Calculated properties

PBE+D3(BJ) predicts that trigonal Hf$_2$SSe$_3$ [P3m1] has a volume of 23.6 Å³/atom. DFT-r2SCAN predicts that trigonal CdHgSTe [P3m1] (biaxial ε$_∥$ = -0.8%, (0001) plane) has a volume of 30.3 Å³/atom. When InP (F-43m) is measured, the Poisson's ratio is 0.292 (isotropic average of measured elastic constants), the microindentation hardness is 435 kgf/mm², the longitudinal speed of sound is 5.13 km/s (zincblende, 300 K), the transverse speed of sound is 3.08 km/s and the Debye temperature is 321 K (zincblende, 300 K). DFT-r2SCAN predicts that InP has a Poisson's ratio (Hill average) of 0.280, a Vickers hardness (empirical estimate) of 5.260 GPa, a longitudinal speed of sound in a polycrystal of 4.921 km/s, a transverse speed of sound in a polycrystal of 2.722 km/s and an elastic Debye temperature of 305.8 K. DFT-PBE predicts that monoclinic Ti$_2$MoFe [P2/m] has a net magnetic moment of 0.09 μB/atom. In the lab, MgSiN2 (Pna21) shows a band gap of 5.6 eV (X-ray emission and absorption). GW (G0W0 from PBE) predicts that trigonal MgSiN$_2$ [P3m1] has a calculated band gap of 2.98 eV. As measured, In0.75Ga0.25P (P63mc) has a band gap of 1.6 eV (nanostructure, 10 K, photoluminescence assigned to band-to-band emission). DFT-r2SCAN predicts that rhombohedral In$_3$GaP$_4$ [R3m] (in the In$_3$GaAs$_4$ lattice) has a calculated band gap of 0.39 eV. DFT-PBEsol predicts that tetragonal CrMoC$_2$ [P4/mmm] (in the CrTaC$_2$ lattice) has a bulk modulus of 246 GPa. RPBE predicts that an ultrathin sheet of TiMo$_2$S$_6$ (in the TiSn$_2$S$_6$ lattice) has a density of states within about 0.2 eV of the Fermi level of 0.502 states/eV per atom. optB86b-vdW gives wurtzite SnC a volume of 16.2 Å³/atom. SevenNet-0 (machine-learned potential) predicts that tetragonal TiCoAl$_2$ [I4/mmm] has a volume of 14.0 Å³/atom. DFT-r2SCAN predicts that CdZnSc4O8 [F-43m] has a lattice constant a of 8.896 Å, a density of 4.582 g/cm³, a mean distance to the nearest neighbour of 2.087 Å, a shortest distance from O to its first shell of neighbours of 2.061 Å and a longest distance from O to its first shell of neighbours of 2.167 Å. PET-OMAD-S (machine-learned potential) predicts that orthorhombic CuHfTiBi$_3$ [Pmm2] ([001]–[100] shear strain: +2.25%) has an energy relative to the unstrained cell of 0.854 meV/atom and a shear stress of 0.617 GPa. DFT-PBEsol predicts that hexagonal TiPdGe [P$\bar{6}$2m] (biaxial ε$_∥$ = -2%, (0001) plane) has a density of states within about 0.2 eV of the Fermi level of 0.545 states/eV per atom, an energy relative to the unstrained cell of 8.292 meV/atom and a mean in-plane stress, positive in tension of -4.573 GPa. DFT-r2SCAN gives an ultrathin sheet of FeTaSe$_4$ (uniaxially strained by +2.4% along a shortest lattice vector) a work function of 5.08 eV. HSE06@PBE gives Mg2PCl [R3m] (+1.2% biaxial strain in the (0001) plane) a calculated band gap of 1.04 eV. DFT-PBE predicts that trigonal MgZnSSe [P3m1] (biaxial ε$_∥$ = +1.2%, (0001) plane) has a mean electron effective mass of 0.16 m_e.